Task: estimate the LDA result for beta-PbO (Pbcm, orthorhombic) (+1% (100) biaxial strain).
Answer: volume 18.5 Å³ per atom
When unstrained PbO (Pbcm) is measured, the volume is 19.30 Å³/atom (diffraction).

Q: What does r2SCAN give for YZrAl (P4/nmm)?
A: The resistivity times mean free path, ρλ (along c) is 20.34 10⁻¹⁶ Ω m².

Task: estimate the HSE06 result for 4H-Ag (P63/mmc).
Answer: volume 17.8 Å³ per atom
When it is measured, the volume is 18.04 Å³/atom (diffraction).

Q: What does SCAN+rVV10 give for cubic GaPt$_4$Ba (F-43m, cubic)?
A: The volume is 18.6 Å³ per atom.